First-principles data

When zinc-blende AlAs (space group F-43m) (at 0.5 GPa) is calculated with rVV10, the atomic volume is 23.7 Å3/atom. When AlAs (F-43m) at ambient pressure is measured, the volume is 22.67 Å³/atom (diffraction).

We ran PBE+D3 on Mg3CaO4 (space group Pm-3m, No. 221) and found that its atomic volume is 11.0 Å3/atom.

We ran PET-OMat-S (machine-learned potential) on antifluorite Li2Te (space group Fm-3m, No. 225) (under 4.5 GPa) and found that its atomic volume is 20.1 Å3/atom. In the lab, Li2Te (Fm-3m) at ambient pressure shows a volume of 22.93 Å³/atom (diffraction).

When half-Heusler AlLiSi (under 7.5 GPa) is calculated with rSCAN, the atomic volume is 15.7 Å3/atom. Measurements on AlLiSi (F-43m) at ambient pressure find a volume of 17.38 Å³/atom (diffraction).